First-principles data

We ran PBE+D3(BJ) on zinc-blende ZnS in F-43m, cubic ((001) plane strained biaxially by +1.5%) and found that its V/N is 19.5 Å³ per atom. Experimentally, unstrained ZnS (F-43m) has a volume of 19.09 Å³/atom (diffraction).